- tetragonal Pr2Fe2O3Se2 [I4/mmm]: r²SCAN and PBEsol+U high-frequency relative permittivity 7.12, phonon contribution to the static permittivity 15.0, optical refractive index 2.67, refractive index anisotropy (Δn) 0.158, below-gap reflectance 0.207, α_e 24.6 Å³ per formula unit
- rhombohedral RbIn3Cr2O8(OH)6 [R-3m], electron carriers: HSE06 with spin–orbit coupling (remark: The electrons are so heavy that they may hop rather than move in bands, which the calculation assumes) Seebeck coefficient at 900 K and a carrier concentration of 1e+18 cm⁻³ -837 μV K⁻¹, Seebeck coefficient at 900 K and a carrier concentration of 1e+19 cm⁻³ -638 μV K⁻¹, Seebeck coefficient at 900 K and a carrier concentration of 1e+20 cm⁻³ -440 μV K⁻¹, Seebeck coefficient at 900 K and a carrier concentration of 1e+21 cm⁻³ -240 μV K⁻¹
- LaCu3S3 [P-31m]: r²SCAN one-dimensional rms displacement of La atoms at 298 K 0.084 Å, one-dimensional rms displacement of Cu atoms at 298 K 0.123 Å, one-dimensional rms displacement of S atoms at 298 K 0.091 Å
- cubic Ba2MgSeO6 [Fm-3m], at 300 K: r²SCAN 3rd-order/2nd-order force ratio in percent for thermal displacements with classical statistics 13, percentage contribution of four-phonon processes to the scattering of heat-carrying phonons 7, percent of lattice heat conduction due to interband phonon tunneling 3
- tetragonal Cu2GaAlS4 [I-42m]: r²SCAN high-frequency relative permittivity 6.59, phonon contribution to the static permittivity 2.25, optical refractive index 2.57, refractive index anisotropy (Δn) 0.089, below-gap reflectance 0.193, α_e 22.9 Å³ per formula unit
- NaFe3(SO4)2(OH)6 [C2]: r²SCAN+U specific isochoric heat capacity c_v at T = 298 K 0.799 kJ/(kg K)
- rhombohedral AgBiIn4S8 [R3m]: r²SCAN with spin–orbit coupling (remark: The undoped crystal's own electrons and holes change the coefficient by 10 μV/K or more up to 10¹⁸ per cm³ at 300 K, up to 10¹⁹ at 600 K and up to 10²⁰ at 900 K, and the second set's often at heavier doping and lower temperature too. Those values, of which some even have their sign reversed, hang on the gap, and on giving electrons and holes the same relaxation time. r2SCAN usually makes a gap too narrow. HSE06 gives these bands a gap of 0.66 eV) n_i at 300 K 4.9e+16 per cm³, n_i at 600 K 2.8e+18 per cm³, n_i at 900 K 1.3e+19 per cm³
- ZrNbP [Pnma]: r²SCAN mean atomic volume 17 A^3/atom [experiment: volume 17.08 Å³/atom (diffraction)]
- monoclinic Al2Te5 [C2/m], at 600 K: r²SCAN+rVV10 κ_lat 1.5 W/m·K, isotope-pure lattice thermal conductivity (LTC) 1.5 W/m·K, lattice thermal conductivity of a polycrystal with 100 nm grains 1.2 W/m·K, lattice thermal diffusivity 1.2 mm²/s, isochoric volumetric heat capacity 1.26 MJ/(m³ K), anharmonic phonon linewidth as a percentage of phonon frequency (weighted by heat capacity) 4.5
- NbS4 [C2/c], holes: r²SCAN with spin–orbit coupling (remark: The undoped crystal's own electrons and holes change the coefficient by 10 μV/K or more up to 10¹⁸ per cm³ at 900 K, and the second set's often at heavier doping and lower temperature too. Those values hang on the gap, and on giving electrons and holes the same relaxation time. r2SCAN usually makes a gap too narrow) Seebeck coefficient at 600 K and a carrier concentration of 1e+18 cm⁻³ 698 μV K⁻¹, Seebeck coefficient at 600 K and a carrier concentration of 1e+19 cm⁻³ 499 μV K⁻¹, Seebeck coefficient at 600 K and a carrier concentration of 1e+20 cm⁻³ 302 μV K⁻¹, Seebeck coefficient at 600 K and a carrier concentration of 1e+21 cm⁻³ 107 μV K⁻¹
- MgZn2WO6 [R3]: r²SCAN (remark: signs depend on the cell's orientation) ionic Pockels tensor component r33^ion -13.9 pm/V, ionic Pockels tensor component r51^ion -2.70 pm/V, ionic Pockels tensor component r13^ion -2.23 pm/V, ionic Pockels tensor component r41^ion -0.79 pm/V, ionic Pockels tensor component r22^ion 0.95 pm/V, ionic Pockels tensor component r11^ion 0.02 pm/V
- SrSe2 [I4/mcm], at 600 K: r²SCAN+rVV10 frequency below which phonons contribute 50% of κ_L in 100 nm grains 65 cm-1, frequency below which phonons contribute 90% of κ_L in 100 nm grains 120 cm-1
- CaTiO3 [P21/c]: r²SCAN Ca-projected mean phonon frequency 219 cm-1, Ti-projected mean phonon frequency 352 cm-1, O-projected mean phonon frequency 425 cm-1
- monoclinic La2Be2O5 [C2/c]: r²SCAN (remark: without LO-TO splitting) highest phonon wavenumber at q = 0 (without LO–TO splitting) 831 cm-1
- cubic TlPd3O4 [Fm-3m]: r²SCAN formation energy from the elements -0.7 eV per atom
- monoclinic BaErAgS3 [C2/m]: r²SCAN specific isochoric heat capacity c_v at T = 298 K 0.278 kJ/(kg K)
- Ti5P3 [P63/mcm]: r²SCAN (remark: without LO-TO splitting) highest phonon wavenumber at q = 0 (without LO–TO splitting) 427 cm-1
- hexagonal Rh2(SeO3)3 [P6_3/m], at 300 K: r²SCAN median MFP of heat-carrying phonons 82 nm, median v_g (heat carriers) 2.4 km s⁻¹, median relaxation time of heat-carrying phonons 32 ps
- tetragonal AgZn2InS4 [I-42m]: r²SCAN average on-site harmonic force constant for silver 53 N/m, average on-site harmonic force constant for zinc 98 N/m, average on-site harmonic force constant for indium 165 N/m, average on-site harmonic force constant for sulfur 141 N/m
- CsCl-type SrS: r²SCAN one-dimensional rms displacement of Sr atoms at 0 K 0.050 Å, one-dimensional rms displacement of S atoms at 0 K 0.059 Å
- orthorhombic Ca3AlAs3 [Pnma]: r²SCAN slope of ω(P) for the highest-energy phonon 5.1 cm-1/GPa, Grüneisen parameter of the highest-frequency mode 0.71, minimum mode Grüneisen parameter for frequencies at or above 50 cm-1 0.3, incompressibility 49 GPa
- O3-NaCoO2: r²SCAN+U √⟨u_c²⟩ of Na at 298 K 0.079 Å, root mean square atomic displacement (Na, ⊥ c, 298 K) 0.082 Å, √⟨u_c²⟩ of Co at 298 K 0.054 Å, root mean square atomic displacement (Co, ⊥ c, 298 K) 0.046 Å, √⟨u_c²⟩ of O at 298 K 0.064 Å, root mean square atomic displacement (O, ⊥ c, 298 K) 0.060 Å
- rhombohedral SrLa2ZrO6 [R3]: r²SCAN highest electromechanical coupling k² in the thickness-shear mode 2.7 %, largest effective transverse piezoelectric coefficient of a clamped film 0.35 C m⁻², largest energy harvesting figure of merit e_31,f²/ε 0.73 GPa
- monoclinic Cu2Al2Se3S [C2]: r²SCAN with spin–orbit coupling intrinsic Seebeck coefficient at 900 K with DOS scattering -915 μV K⁻¹